{"compound": "Li8Mn2Pa2O11", "space_group": "P1", "method": "r²SCAN+U shifted to the HSE06 gap", "refractive index in the long-wavelength limit": 1.92, "ion-clamped dielectric constant": 3.69, "n(589 nm)": 1.97, "long-wavelength refractive-index anisotropy": 0.117, "refractive-index anisotropy at 589 nm": 0.132, "Abbe number Vd": 22}
{"compound": "MnPtCu2", "space_group": "P4/mmm", "method": "DFT (r2SCAN)", "colour parameter L*": 85, "colour parameter a*": -2, "CIELAB yellow-blue coordinate b*": 7, "chroma C*": 7}
{"compound": "C6H8AgBrN2", "space_group": "P21/c", "method": "r²SCAN+rVV10", "cell volume per atom [A^3/atom]": 11, "experiment": "volume = 11.34 Å³/atom (293 K, diffraction)"}
{"compound": "MgZrMn4", "space_group": "F-43m", "method": "DFT (r2SCAN)", "Drude plasma frequency [eV]": 1.92, "Fermi velocity vF (rms) [×10⁵ m/s]": 1.84, "electrical resistivity times electron MFP [×10⁻¹⁶ Ω m²]": 26.3}
{"compound": "Cu2Au8Al", "space_group": "C2/m", "method": "DFT (r2SCAN)", "calculated E_gap [eV]": 0.0}
{"compound": "Rb3GaO3", "space_group": "C2/m", "method": "DFT (r2SCAN)", "Ga-site Vzz [×10²¹ V/m²]": 8.88, "quadrupole asymmetry parameter for gallium": 0.28, "size of the Ga NMR quadrupolar coupling CQ [MHz]": 36.7, "Ga NQR frequency ν_NQR (highest line) [MHz]": 18.6}
{"compound": "HfTiSnC", "space_group": "P63mc", "method": "DFT (r2SCAN)", "Drude plasma frequency [eV]": 4.83, "Fermi velocity vF (rms) [×10⁵ m/s]": 6.20, "electrical resistivity times electron MFP [×10⁻¹⁶ Ω m²]": 13.8, "minimum plasma frequency [eV]": 3.30, "ħω_p (max) [eV]": 5.44, "ρλ product along the best axis [×10⁻¹⁶ Ω m²]": 11.0}
{"compound": "Ag3Mn(PO4)2", "space_group": "P-1", "method": "r²SCAN+U", "enthalpy of formation [eV atom⁻¹]": -1.8}
{"compound": "scheelite-type potassium pertechnetate", "method": "hybrid DFT (HSE06)", "calculated E_gap [eV]": 4.8}
{"compound": "Hf5VRu4", "space_group": "P4/mmm", "method": "DFT (r2SCAN)", "⟨V_Bader⟩(Hf) [Å³]": 13.7, "⟨V_Bader⟩(V) [Å³]": 17.7, "⟨V_Bader⟩(Ru) [Å³]": 21.4}
{"compound": "LiUZrS4", "space_group": "Imma", "method": "DFT (r2SCAN)", "minimum Li–S interatomic distance [Å]": 2.46, "minimum Zr–S interatomic distance [Å]": 2.59, "minimum U–S interatomic distance [Å]": 2.74}
{"compound": "RaCuCmS3", "space_group": "Cmcm", "method": "r²SCAN+rVV10", "DOS effective mass md* of the conduction band [m_0]": 0.62, "300 K effective density of conduction-band states NC [cm⁻³]": 1.2e+19, "separation between the lowest conduction band and the next one of the same spin [eV]": 0.51, "effective mass (holes) [m_0]": 1.3, "mdh* [m_0]": 1.4, "effective density of states in the valence band at 300 K [cm⁻³]": 4.3e+19}
{"compound": "NiGeTe4", "space_group": "P2/m", "method": "r²SCAN+rVV10", "3d-projected local density of states at the Fermi level per eV per nickel atom": 0.56, "4s-projected local density of states at the Fermi level per eV per germanium atom": 0.11, "4p-projected local density of states at the Fermi level per eV per germanium atom": 0.094, "5s-projected local density of states at the Fermi level per eV per tellurium atom": 0.017, "5p-projected local density of states at the Fermi level per eV per tellurium atom": 0.64}
{"compound": "LiSrPuTe3", "space_group": "P21/m", "method": "r²SCAN+rVV10", "minimum Li–Te interatomic distance [Å]": 2.75, "minimum Pu–Te interatomic distance [Å]": 3.11, "minimum Sr–Te interatomic distance [Å]": 3.37}
{"compound": "Y4MgPd5", "space_group": "P4/mmm", "method": "DFT (r2SCAN)", "hyperbolic bandwidth [eV]": 0.00, "absorptive part ε2 of the interband dielectric function averaged from 800 to 2500 nm": 23}
{"compound": "CsLiAm2O4", "space_group": "Cmcm", "method": "hybrid DFT (HSE06)", "calculated E_gap [eV]": 1.6}
{"compound": "K2IBr", "space_group": "R-3m", "method": "r²SCAN+rVV10", "CBM effective mass [m_0]": 0.37}
{"compound": "Cu2NiSiS4", "space_group": "Fmm2", "method": "DFT (r2SCAN)", "logarithmic volume derivative of the magnetic moment": 0.45, "modulus of hydrostatic compression [GPa]": 87.7}
{"compound": "SmAgS2", "space_group": "P43212", "method": "r²SCAN shifted to the HSE06 gap", "refractive index perpendicular to the c axis at 589 nm": 2.68, "RI at 589 nm (along c)": 2.64}
{"compound": "BaRh2Zn3", "space_group": "P6/mmm", "method": "DFT (r2SCAN)", "Ba-site Vzz [×10²¹ V/m²]": 30.1, "quadrupole asymmetry parameter for barium": 0.00, "size of the Ba NMR quadrupolar coupling CQ [MHz]": 172, "Ba NQR frequency ν_NQR (highest line) [MHz]": 85.9, "Rh-site Vzz [×10²¹ V/m²]": 1.10, "quadrupole asymmetry parameter for rhodium": 0.00}
{"compound": "C11H14AuCl4NOS", "space_group": "P-1", "method": "r²SCAN+rVV10", "DOS effective mass md* of the conduction band [m_0]": 12, "300 K effective density of conduction-band states NC [cm⁻³]": 1e+21, "energy separation between the two lowest conduction bands [eV]": 0.07, "effective mass (holes) [m_0]": 45, "mdh* [m_0]": 13, "effective density of states in the valence band at 300 K [cm⁻³]": 1.2e+21}
{"compound": "KZn(HSO4)(SO4)·2H2O", "space_group": "P1", "method": "hybrid DFT (HSE06)", "calculated minimum direct band gap [eV]": 7.08, "calculated band gap with SOC [eV]": 6.97}
{"compound": "Sr3Rh4Ga2", "space_group": "C2/m", "method": "DFT (r2SCAN)", "unscreened free-electron (Drude) plasma energy [eV]": 3.04, "minimum unscreened plasma energy over polarizations [eV]": 2.03, "lowest plasmon excitation energy [eV]": 11.08, "Q_LSP (−ε′/ε″) at 633 nm": 0.04, "fraction of incident sunlight absorbed by an opaque specimen [%]": 46, "VLT (10 nm film) [%]": 31}
{"compound": "Mg3Ni2Si", "space_group": "Fd-3m", "method": "DFT (r2SCAN)", "real relative permittivity (n² − k²) at 633 nm": -10, "absorptive part ε2 of the complex permittivity for 633 nm light": 28}
{"compound": "Rb3K2NaI6", "space_group": "C2/m", "method": "r²SCAN+rVV10", "K-site Vzz [×10²¹ V/m²]": 0.43, "quadrupole asymmetry parameter for potassium": 0.07, "size of the K NMR quadrupolar coupling CQ [MHz]": 0.626, "K NQR frequency ν_NQR (highest line) [MHz]": 0.313, "Na-site Vzz [×10²¹ V/m²]": 0.041, "quadrupole asymmetry parameter for sodium": 0.75}
{"compound": "YOF (yttrium oxyfluoride)", "space_group": "Pnma", "method": "DFT (r2SCAN)", "CBM effective mass [m_0]": 3.10}
{"compound": "BaCuGe2", "space_group": "Cmcm", "method": "DFT (r2SCAN)", "enthalpy of formation [eV atom⁻¹]": -0.4}
{"compound": "In2O3 (indium oxide)", "space_group": "C2/m", "method": "DFT (r2SCAN)", "remark": "elastically unstable", "density [g/cm^3]": 6.99, "experiment": "In2O3 (cubic, Ia-3): density = 7.18 g/cm³ (298 K)"}
{"compound": "Fe4O3F5", "space_group": "Imm2", "method": "r²SCAN+U", "net magnetic moment μ [Bohr magnetons per atom]": 0.1}
{"compound": "SrAgAl2", "space_group": "R3m", "method": "DFT (r2SCAN)", "(ρλ)_max (worst transport axis) [×10⁻¹⁶ Ω m²]": 19.8}
{"compound": "Rh6ZnGa5", "space_group": "Cmmm", "method": "DFT (r2SCAN)", "4d-projected local density of states at the Fermi level per eV per rhodium atom": 0.21, "3d-projected local density of states at the Fermi level per eV per zinc atom": 0.006, "4s-projected local density of states at the Fermi level per eV per gallium atom": 0.013, "4p-projected local density of states at the Fermi level per eV per gallium atom": 0.090}
{"compound": "AcCuPuO6", "space_group": "C2", "method": "hybrid DFT (HSE06)", "calculated minimum direct band gap [eV]": 2.55}